SbGa$_{3}$N$_{2}$As$_{2}$ (P3m1, trigonal) was studied in hybrid DFT (HSE06), where its density of electronic states g(E) within roughly 0.2 eV on either side of the Fermi level equals 0.194 states/eV per atom.

antiperovskite Co$_{3}$InN was studied in hybrid DFT (HSE06), where its frequency of the lowest Γ-point optical mode (negative values denote imaginary frequencies) equals 172.8 cm⁻¹.

Within DFT (PBEsol), Sr$_{2}$AlVO$_{6}$ (Fm-3m, cubic) is found to have an E$_{f}$ of -2.96 eV/atom.

wurtzite GaN (P63mc) (+3% biaxial strain in the (10-10) plane, other dimensions held) was studied in DFT (PBEsol), where its E(ε) − E(0) equals 27.23 meV/atom and its half-trace of the in-plane stress tensor (compression negative) equals 11.98 GPa.

Within vdW-DF3-opt1, Sr$_{2}$ScAuO$_{6}$ (Fm-3m, cubic) is found to have a calculated energy gap of 1.60 eV.

Within HSE06+BSE, Ca$_{2}$SeH$_{2}$ (I4/mmm, tetragonal) is found to have a 589 nm refractive index with excitonic contributions included of 2.591.

YZnAsO (P4/nmm, tetragonal) was studied in M06-HF, where its calculated energy gap equals 6.16 eV. In the lab, YZnAsO (P4/nmm) shows a band gap of 1.9 eV (optical).

Within PET-OMAD-S (machine-learned potential), Nb (Fddd) (-0.75% biaxial strain in the (010) plane) is found to have a volume of 17.7 Å³/atom. As measured, unstrained Nb (Im-3m) has a volume of 18.56 Å³/atom (diffraction).